crystal; space group; case; functional; remark; result; experiment
rhombohedral GaIn2ScO6; R3, rhombohedral; biaxial ε∥ = -1%, (0001) plane; PBE; -; "a 5.353 Å; c-axis length 14.51 Å; density 6.091 g/cc; mean NN distance 2.061 Å; shortest In nearest-neighbour distance 2.118 Å; d_max from In to its first coordination shell 2.315 Å"; -
tetragonal ZrHfSi2O8; I-4m2, tetragonal; biaxial ε∥ = +2%, (110) plane; PBE; -; calculated lowest direct band-gap energy E_dir 4.982 eV; -
FeNbO4; Cmmm; -1% biaxial strain in the (001) plane; PBEsol; not the ground state; magnetization M 0.82 μB per atom; -
alpha-Sn; Fd-3m, cubic; -; WC; without LO-TO splitting; ω_max(Γ) 184 cm⁻¹; Sn (diamond cubic (alpha-Sn), Fd-3m): highest zone-centre phonon = 198 cm⁻¹ (film, 300 K, Raman spectroscopy)
TiCoGe2; P4/mmm; -; PBE; -; "density 7.452 g/cc; mean NN distance 2.583 Å; a 2.907 Å; c-axis length 6.647 Å; mean bond length between the Ge site and its 12 nearest neighbours 2.734 Å"; -
rhombohedral Sn2CdMgO6; R3, rhombohedral; [11-20]–[0001] shear strain: +3.6%; PBE; doubtful; hole effective mass (harmonic mean over directions) 2.399 m_e; -
SnSeTe; -; sheet; MACE-MPA-0 (machine-learned potential); without LO-TO splitting; ω_max(Γ) 193 cm⁻¹; -
orthorhombic SnAuNi2; Cmcm, orthorhombic; biaxial ε∥ = +2.4%, (001) plane; PET-MAD-S 1.6 (machine-learned potential); -; "ΔE vs. the undeformed cell 9.380 meV per atom; average in-plane stress (σxx + σyy)/2 (tensile > 0) 4.092 GPa"; -
hexagonal MgO; P63mc, hexagonal; -; PBE+D4; -; me* 0.34 m_e; -
ZnSnO3; C2/m; +4.5% uniaxial strain along [001]; PBE; -; "a 12.81 Å; b-axis lattice constant 3.269 Å; c-axis length 6.452 Å; density 5.923 g/cc; mean NN distance 2.000 Å; shortest O nearest-neighbour distance 1.937 Å"; -
monoclinic Cd3MgO4; Cm, monoclinic; at a pressure of 5 GPa; PBEsol; -; cell volume per atom 14.5 Å3/atom; -
hexagonal NbTiN2; P-6m2, hexagonal; -; PET-OMAD-S (machine-learned potential); without LO-TO splitting; ω_max(Γ) 684 cm⁻¹; -
Ca2Ge; P63/mmc; -; PBE; -; DOS within ~0.2 eV of EF 0.093 states/eV per atom; -
W3MoSe6Te2; Pmm2; +3.6% shear strain between [010] and [001]; GW (G0W0 from PBE); -; calculated bandgap energy 1.07 eV; -
Hg2SeS; P-4m2; -3.6% biaxial strain in the (100) plane; revPBE+D3(BJ); -; calculated bandgap energy 0.00 eV; -
MoReS4; -; sheet, +4% biaxial strain in its plane; PET-OMAD-S (machine-learned potential); -; "ΔE vs. the undeformed cell 33.12 meV per atom; mean in-plane 2D stress (positive = tensile) 4.500 N/m"; -
rhombohedral GeSb2S4; R3m, rhombohedral; biaxial ε∥ = -0.8%, (0001) plane; rev-vdW-DF2; -; cell volume per atom 23.1 Å3/atom; -
cubic BiLi3; Fm-3m, cubic; -; PBEsol; -; "density 5.186 g/cc; mean NN distance 2.880 Å; a 6.652 Å; mean bond length between the Li site and its 8 nearest neighbours 2.880 Å"; density = 5.03 g/cm³ (cubic, X-ray), a = 6.722 Å (Fe3Si type)
tetragonal GeS2; P42/nmc, tetragonal; -; LDA; -; cell volume per atom 20.5 Å3/atom; GeS2 (I-42d): volume = 22.88 Å³/atom (diffraction)
orthorhombic VIr3O8; Cmmm, orthorhombic; same cell size and shape as Nb3VO8; PBE; doubtful; max. atomic spin moment ms 0.559 μB; -
rhombohedral W2S3Se; R3m, rhombohedral; -; GFN1-xTB (tight binding); -; cell volume per atom 17.3 Å3/atom; -
rhombohedral SnGeN2; R3m, rhombohedral; -; PBEsol; -; hole effective mass (harmonic mean over directions) 0.861 m_e; -
monoclinic Sn7Si; Cm, monoclinic; -; PBEsol; -; cell volume per atom 32.7 Å3/atom; -
wolframite-type ScTaO4; P2/c; -4.5% biaxial strain in the (001) plane, other dimensions held; PET-MAD-S 1.6+D3(BJ) (machine-learned potential); -; lowest zone-center optical phonon frequency (negative if imaginary) 60.68 cm⁻¹; -